According to GGA-PBEsol, YCo4B (P6/mmm) (spins ferromagnetic) has an average volume per atom of 11.8 Å3/atom. As measured, YCo4B (P6/mmm) has a volume of 12.54 Å³/atom (diffraction).

At the GGA-PBE level, FeNbS₄ (Cmmm, #65) shows an average volume per atom of 18.1 Å3/atom.

According to MACE-MPA-0 (machine-learned potential), rutile niobium(IV) oxide (P4₂/mnm, #136) has an average volume per atom of 12.2 Å3/atom. Measurements on NbO2 (I41/a) find a volume of 11.72 Å³/atom (diffraction).

According to GGA-PBE, TiTaCV (R3m, #160) has an average volume per atom of 13.9 Å3/atom.